## (11-20) LiBC surface [P6_3/mmc, No. 194], d_slab = 4.1 Å
r2SCAN results
computed smallest direct gap: 0.870 eV

## WMo2Te6 [P-6m2], neutral Te vacancy (site 1 of 3), 36-atom cell, from the pure elements
optB88-vdW results
remark: doubtful: it includes the strain energy of another functional's geometry
formation enthalpy: 2.65 eV

## W2B3 [Imm2, No. 44]
AM05 results
remark: doubtful: it includes the strain energy of another functional's geometry
formation energy: -0.36 eV atom⁻¹

## Sn4AuCo [P4/mmm, No. 123]
r2SCAN results
density of states N(E) averaged over approximately EF ± 0.4 eV: 0.451 states/eV per atom

## Bi3AgS5 [C2/m, No. 12], Sb dopant on a Bi site (site 1 of 3), 1-in-18 replacement
revTPSS results
remark: doubtful: it includes the strain energy of another functional's geometry
substitution energy: 0.40 eV

## (100) Pd6Pt2V surface [Fmmm, No. 69], d_slab = 5.8 Å
r2SCAN results
workfunction: 4.87 eV

## (100) Ru2ZrSi2 surface [I4/mmm, No. 139], d_slab = 8.1 Å
r2SCAN+SOC results
computed VBM–CBM gap: 0.00 eV

## (100) EuHBr surface [P4/nmm, No. 129], d_slab = 8.1 Å
r2SCAN results
remark: doubtful: it includes the strain energy of another functional's geometry
surface energy γ: 0.55 J m⁻²

## Ga6P3AsSb2 [P3m1, No. 156], Ge dopant on a Sb site (site 2 of 2), 1-in-6 replacement
r2SCANh results
remark: doubtful
computed widest gap in the density of states around EF: 0.203 eV
computed ε(lowest unoccupied) − ε(highest occupied): 0.000 eV
total spin moment per cell: 0.004 μ_B
largest atomic spin magnetic moment: 0.005 μ_B

## (110) Pt5Co3Fe2 surface [P4/mmm, No. 123], d_slab = 3.8 Å
PBEsol results
surface energy γ: 2.47 J m⁻²

## ZnHg2Cd2S5 [Cm, No. 8]
PET-OMAD-S (machine-learned potential) results
wavenumber of the lowest-lying optical phonon at the Brillouin zone centre (negative if imaginary): 25.19 1/cm

## Al2Ti6N [Fm-3m, No. 225], neutral missing Ti atom, 36-atom simulation cell
PBEsol results
density of states N(E) averaged over approximately EF ± 0.4 eV: 1.024 states/eV per atom

## Ga3AlNi2Co2Ir4Hf4 [Fmm2, No. 42]
PBEsol results
formation energy: -0.70 eV atom⁻¹

## KSO4 [P-1, No. 2]
r2SCAN results
atomic volume: 15.0 Å^3/atom
experiment: volume = 14.60 Å³/atom (diffraction)

## SnCuAg2Se4 [I-4, No. 82]
HSE06 results
remark: doubtful: it includes the strain energy of another functional's geometry
formation energy: -0.27 eV atom⁻¹

## Ti3Al [Pmmn]
PBEsol results
atomic volume: 16.2 Å^3/atom
experiment: Ti3Al (P63/mmc): volume = 16.72 Å³/atom (300 K, diffraction)

## (100) GaIn2As3 surface [Cmc2_1, No. 36], d_slab = 8.2 Å
rMS-RPBEl results
electron affinity χ: 3.67 eV

## Ni4W3NbGe4 [Pm, No. 6]
r2SCAN results
atomic volume: 13.6 Å^3/atom

## Cu3PdN [Pm-3m, No. 221]
HSE06 results
density of states N(E) averaged over approximately EF ± 0.4 eV: 0.049 states/eV per atom

## Cd5OS4 [I-4m2, No. 119]
PBEsol results
wavenumber of the lowest-lying optical phonon at the Brillouin zone centre (negative if imaginary): 37.27 1/cm

## SrSiV2O8 [P-3]
PET-OMAD-S (machine-learned potential) results
remark: doubtful: the cell is unstable against strain in DFT
bulk modulus: 85 GPa

## Ti4SnBiN2 [P-6m2], neutral N vacancy, 32-atom cell, from the pure elements
PBEsol results
formation enthalpy: 4.55 eV

## MgS2 [R-3m], (11-20) surface, 5.9 Å film
PBEsol results
electron affinity χ: 3.72 eV

## Cu3LaBa2O7 [P4mm, No. 99]
PBEsol+D3(BJ)+U results
density of states N(E) averaged over approximately EF ± 0.4 eV: 0.394 states/eV per atom

## Hg4TeSO8 [P2, No. 3]
MACE-MPA-0+D3(BJ) (machine-learned potential) results
isotropic shear modulus μ (Hill approximation): 11.33 GPa
VRH Young's modulus: 30.86 GPa
highest Γ-point phonon frequency of the simulation cell: 1124 1/cm
energy of mixing ΔE_mix (reference states: Hg2SO4 and Hg2TeO4, both in space group P2/c): 9.201 meV/atom
Voigt-Reuss-Hill Poisson ratio ν_VRH: 0.362

## Hf2Ge3SiN8 [Cm, No. 8], In dopant on a Ge site (3-fold site), 1-in-6 replacement
r2SCAN-L results
total spin moment per cell: 0.938 μ_B
largest atomic spin magnetic moment: 0.109 μ_B

## TaLi6KO6 [R-3m, No. 166], neutral missing K atom, 56-atom simulation cell
r2SCAN results
mean outward relaxation of the nearest neighbours around the defect: -0.029 angstrom
largest displacement of a host atom: 0.091 angstrom

## PbI2 [P3m1, No. 156], two-dimensional structure, 2L
HSE06 results
IP: 6.81 eV

## BeGePAs [Cc], neutral Be-on-Ge antisite, 40-atom cell, from the pure elements
r2SCAN results
formation enthalpy: 1.21 eV

## Cd4MgSe2Te3 [R3m, No. 160]
r2SCAN results
atomic volume: 32.3 Å^3/atom

## Sr3Zn3Ga [P-1]
HSE06 results
remark: doubtful: it includes the strain energy of another functional's geometry
formation energy: -0.23 eV atom⁻¹

## Ga2Y2Se [R-3m, No. 166], I dopant on a Se site, 1-in-7 replacement
OFR2 results
density of states N(E) averaged over approximately EF ± 0.4 eV: 0.228 states/eV per atom